DFT results

| Formula | Space group | System | Method | Remark | Calculated smallest valence-to-conduction band gap at the same k-point [eV] | measured |
|---|---|---|---|---|---|---|
| w-InN | - | (11$\bar{2}$0) surface, 7.2 Å thick film | r²SCAN | - | 0.796 | bulk InN (wurtzite, P63mc): band gap 0.7 eV (298 K, approximate) |
| rock-salt RbH | Fm$\bar{3}$m, no. 225 | (110) surface, 8.4 Å thick film | HSE06@PBE | - | 3.540 | bulk RbH (Fm-3m): optical gap 4.91 eV (at an unstated temperature, by optical transmission) |
| rhombohedral Sb$_2$Se$_3$ | - | freestanding sheet, 2 layers thick | rev-vdW-DF2 | - | 0.327 | bulk Sb2Se3 (phase not stated): smallest direct gap 1.17 eV (polycrystal, stoichiometric) |
| Al2AsSb | R3m | - | PBE0@PBE | - | 1.581 | - |
| CaC2-II | C2/c | (010) surface, 8.2 Å film | HSE | - | 3.433 | - |
| PbMgSe2 | R-3m | (11-20) surface, 8.1 Å film | HSE06@PBE | - | 2.518 | - |
| Ge2SSe | P21/m | sheet, 1 layer | GGA-PBE | - | 1.380 | bulk Ge2SSe (alloy, Pnma): smallest direct gap 1.38 eV (polarised absorption and photoreflectance) |
| Ga$_2$ZnS$_4$ | I$\bar{4}$2m, no. 121 | (101) surface, 4.7 Å thick film | r²SCAN | - | 2.616 | - |
| ZnMgO$_2$ | P3m1, no. 156 | (11$\bar{2}$0) surface, 8.2 Å thick film | PBEsol+D3 | - | 2.127 | ZnMgO2 (alloy, P63mc): band gap 4.5 eV (film) |
| CdCl$_2$ | R$\bar{3}$m, no. 166 | freestanding sheet, 5 layers thick | HSE06@PBE | - | 4.875 | bulk CdCl2 (R-3m): band gap 6.4 eV (single crystal, near-normal-incidence reflectance) |
| Mg$_2$Cl$_3$Br | P$\bar{6}$m2, no. 187 | (11$\bar{2}$0) surface, 6.5 Å thick film | HSE03 | - | 4.077 | - |
| W$_3$S$_4$Se$_2$ | Cm, no. 8 | freestanding sheet, 4 layers thick | HSE06+D3(BJ) | doubtful | 1.204 | - |